TaN (space group P6₃/mmc) / r2SCAN / a-axis length: 2.952 angstrom / c-axis lattice parameter: 5.644 angstrom; vs measured: a = 3.048, c = 4.918 Å (diffraction)
cubic Laves phase YAl₂ / r2SCAN / a-axis length: 7.849 angstrom; vs measured: a = 7.861 Å (Cu2Mg type)
L11 CoPt (space group R-3m), Zn substituting for Co, 12.5% Zn / PBEsol / a-axis length: 2.675 angstrom / c-axis lattice parameter: 12.76 angstrom / mean distance between the dopant and its 12 nearest neighbours: 2.662 angstrom / ΔV/V (per-atom volumes): 0.883 %
defect chalcopyrite CdAl₂Te₄, Hg_{Cd} center, sublattice concentration 1/5 / LDA / a-axis length: 6.066 angstrom / c-axis lattice parameter: 11.73 angstrom / mean distance between the dopant and its 4 nearest neighbours: 2.799 angstrom / ΔV/V (per-atom volumes): -0.024 %
In₂AlP₃ (space group P3m1) / PBE / a-axis length: 4.103 angstrom / c-axis lattice parameter: 10.07 angstrom
TaNbN₂ (space group Pmm2), Sb_{Ta} center, -1% biaxial strain in the (010) plane ({11-20} of the parent hexagonal lattice), 12.5% Sb doping / PBE / a-axis length: 2.862 angstrom / unit-cell edge length b: 2.994 angstrom / c-axis lattice parameter: 5.069 angstrom / mean distance between the dopant and its 6 nearest neighbours: 2.365 angstrom / ΔV/V (per-atom volumes): 0.666 %
SnGeSe₄ (space group P-3m1) / rev-vdW-DF2 / a-axis length: 3.761 angstrom / c-axis lattice parameter: 11.93 angstrom
ZrTaC2 (space group P4/mmm), Ti substituting for Ta, under -1.6% of biaxial strain in the (001) plane, 1 in 8 / PBE / a-axis length: 3.193 angstrom / c-axis lattice parameter: 4.592 angstrom / mean distance between the dopant and its 6 nearest neighbours: 2.273 angstrom / ΔV/V (per-atom volumes): -0.127 %
Ga4SeS3 (space group P3m1), under -2.4% of biaxial strain in the (0001) plane / PBE+D3(BJ) / a-axis length: 3.546 angstrom / c-axis lattice parameter: 15.83 angstrom
Ti₂Cl₃Br₃, Pb_{Ti} center in a sheet, sublattice concentration 1/8 / PBE / a-axis length: 6.526 angstrom / distance between the outermost atomic planes: 3.134 angstrom / mean distance between the dopant and its 6 nearest neighbours: 2.923 angstrom / per-atom area change ΔA/A0: 5.555 %
Ga₄AlN₃P₂ (space group Cm) / PBEsol / a-axis length: 5.917 angstrom / unit-cell edge length b: 3.416 angstrom / c-axis lattice parameter: 14.33 angstrom
BNbO4 (space group I41/amd) / PBE / a-axis length: 6.282 angstrom / c-axis lattice parameter: 5.499 angstrom / ρ: 5.133 g/cm^3 / mean nearest-neighbour distance: 1.573 angstrom / smallest interatomic separation: 1.475 angstrom; vs measured: a = 6.214, c = 5.476 Å (diffraction), density = 5.27 g/cm³ (zircon type, X-ray density)
Ta₂Se (space group P4/nmm) / PBEsol / a-axis length: 3.359 angstrom / c-axis lattice parameter: 9.852 angstrom / ρ: 13.17 g/cm^3 / mean nearest-neighbour distance: 2.713 angstrom / smallest interatomic separation: 2.664 angstrom; vs measured: a = 3.375, c = 9.832 Å
InGaAlAs₃ (space group P3m1), Sn_{In} center, sublattice concentration 1/4 / PBEsol / a-axis length: 4.132 angstrom / c-axis lattice parameter: 10.11 angstrom / mean distance between the dopant and its 4 nearest neighbours: 2.625 angstrom / ΔV/V (per-atom volumes): 1.206 %
InGaPAs (space group Cm) / PBEsol / a-axis length: 7.045 angstrom / unit-cell edge length b: 4.068 angstrom / c-axis lattice parameter: 7.110 angstrom / ρ: 5.014 g/cm^3 / mean nearest-neighbour distance: 2.469 angstrom / average distance from Ga to its 4 nearest neighbors: 2.448 angstrom
Mg₂CdZnO₄ (space group Cm), Ga_{Cd} center (site 2 of 2), sublattice concentration 1/4 / r2SCAN / a-axis length: 20.17 angstrom / unit-cell edge length b: 3.083 angstrom / c-axis lattice parameter: 5.347 angstrom / mean distance between the dopant and its 6 nearest neighbours: 2.062 angstrom / ΔV/V (per-atom volumes): -1.045 %
Sr₂PbSnO₆ (space group C2/m) / PBE / a-axis length: 10.21 angstrom / unit-cell edge length b: 5.901 angstrom / c-axis lattice parameter: 5.951 angstrom / ρ: 6.775 g/cm^3 / mean nearest-neighbour distance: 2.187 angstrom / conventional unit cell angle β: 125.2 °
cubic BAs (space group F-43m) / r2SCAN / a-axis length: 4.784 angstrom / ρ: 5.201 g/cm^3 / mean nearest-neighbour distance: 2.071 angstrom / smallest interatomic separation: 2.071 angstrom; vs measured: a = 4.777 Å (cubic, 298 K), density = 5.22 g/cm³ (zincblende, 300 K)
GaAlNAs (space group R3m), Fe_{Ga} center, sublattice concentration 1/7 / PBE / a-axis length: 3.448 angstrom / c-axis lattice parameter: 18.50 angstrom / ⟨dNN⟩ at the dopant site: 1.880 angstrom / ΔV/V (per-atom volumes): -4.425 %
CuI (space group R3m), Zn substituting for Cu (site 4 of 4), 6.25% Zn / PBEsol / a-axis length: 4.218 angstrom / c-axis lattice parameter: 41.75 angstrom / mean distance between the dopant and its 4 nearest neighbours: 2.797 angstrom / ΔV/V (per-atom volumes): 2.174 %
Pt₃S₂Se₄ (space group P-3m1) / PBE+D3(BJ) / a-axis length: 3.706 angstrom / c-axis lattice parameter: 14.27 angstrom
Ti₄GaAlC₂ (space group P-6m2), B_{C} center, sublattice concentration 1/8 / PBEsol / a-axis length: 3.051 angstrom / c-axis lattice parameter: 13.51 angstrom / mean distance between the dopant and its 6 nearest neighbours: 2.142 angstrom / ΔV/V (per-atom volumes): 0.903 %
SnPtS₂Te₂ (space group Cm), As_{Te} center (site 3 of 3), sublattice concentration 1/8 / PBEsol / a-axis length: 13.29 angstrom / unit-cell edge length b: 7.273 angstrom / c-axis lattice parameter: 7.767 angstrom / mean distance between the dopant and its 3 nearest neighbours: 2.643 angstrom / ΔV/V (per-atom volumes): -1.990 %
rock-salt TiN, B_{N} center, sublattice concentration 1/16 / PBEsol / a-axis length: 4.219 angstrom / mean distance between the dopant and its 6 nearest neighbours: 2.122 angstrom / ΔV/V (per-atom volumes): 1.049 %